Computed values

Al2PdAu (Fm-3m) by LDA (VWN) => mean density of states in a window of roughly ±0.2 eV centred on E_F 0.207 states/eV per atom, average Fermi velocity 12.47 10⁵ m/s
bcc Ni by DFT-LDA => mean density of states in a window of roughly ±0.2 eV centred on E_F 1.845 states/eV per atom, average Fermi velocity 2.609 10⁵ m/s, spin polarization near the Fermi level -39.81 %, highest spin moment of any atom 0.409 Bohr magnetons [expt.: Ni (Fm-3m): ordered moment = 0.6 μB (for Ni, reduced to saturation at 0 K)]
monoclinic Cr2VTe4 (No. 12), (001) biaxial strain, ε = -2% by DFT-LDA => mean density of states in a window of roughly ±0.2 eV centred on E_F 0.619 states/eV per atom, spin polarization near the Fermi level 35.79 %, highest spin moment of any atom 2.830 Bohr magnetons
hexagonal InS (No. 186) by rSCAN (remark: doubtful) => mean density of states in a window of roughly ±0.2 eV centred on E_F 0.495 states/eV per atom, average Fermi velocity 5.341 10⁵ m/s
rock-salt VN (Fm-3m) by r2SCAN meta-GGA => mean density of states in a window of roughly ±0.2 eV centred on E_F 0.813 states/eV per atom, average Fermi velocity 4.333 10⁵ m/s, G_H 175.8 GPa, E_VRH 449.2 GPa, single-crystal elastic constant C11 653.2 GPa, single-crystal elastic constant C12 178.1 GPa [expt.: shear modulus = 142 GPa (NaCl type), Young's modulus = 380 GPa (cubic, 298 K); VN (Fm-3m): C11 = 533 GPa (film, line-focus acoustic microscopy), C12 = 135 GPa (film, line-focus acoustic microscopy)]
cubic GaBi (No. 216), with the lattice vectors of GaSb by r2SCAN meta-GGA (remark: doubtful) => mean density of states in a window of roughly ±0.2 eV centred on E_F 0.029 states/eV per atom
tetragonal Sr2BiNbO6 (No. 123), 20 GPa by AM05 => mean density of states in a window of roughly ±0.2 eV centred on E_F 0.186 states/eV per atom
monoclinic AuPd3Sn4 (No. 12) by revPBE => mean density of states in a window of roughly ±0.2 eV centred on E_F 0.448 states/eV per atom
tetragonal SrAg2Si2 (No. 139), (001) biaxial strain, ε = +2% by PBE+D3 => mean density of states in a window of roughly ±0.2 eV centred on E_F 0.306 states/eV per atom, half-trace of the in-plane stress tensor (compression negative) 2.031 GPa
monoclinic W4MoN5 (No. 8) by r2SCAN meta-GGA => mean density of states in a window of roughly ±0.2 eV centred on E_F 0.509 states/eV per atom
B2 WMo (Pm-3m) by DFT (PBEsol) => mean density of states in a window of roughly ±0.2 eV centred on E_F 0.535 states/eV per atom
tetragonal Ta3Ga2 (No. 127), (110) biaxial strain, ε = -1% by DFT (PBE) => mean density of states in a window of roughly ±0.2 eV centred on E_F 0.322 states/eV per atom, strain energy 3.830 meV atom⁻¹, half-trace of the in-plane stress tensor (compression negative) -3.552 GPa
trigonal ZrNbSe4 (No. 164) by vdW-DF-cx => mean density of states in a window of roughly ±0.2 eV centred on E_F 0.475 states/eV per atom
orthorhombic TaHfWC3 (No. 44), with the lattice vectors of TaNbWC3 by DFT (PBE) => mean density of states in a window of roughly ±0.2 eV centred on E_F 0.329 states/eV per atom, Drude ħω_p (rms average over x, y and z) 6.439 eV, orientationally averaged ρλ figure of merit 8.923 10⁻¹⁶ Ω m²
monoclinic LaNbS4 (No. 8) by DFT-LDA (remark: doubtful) => mean density of states in a window of roughly ±0.2 eV centred on E_F 0.324 states/eV per atom
tetragonal La2CoAlO6 (No. 123), (100) biaxial strain, ε = +1% by DFT (PBE) (remark: doubtful) => mean density of states in a window of roughly ±0.2 eV centred on E_F 0.216 states/eV per atom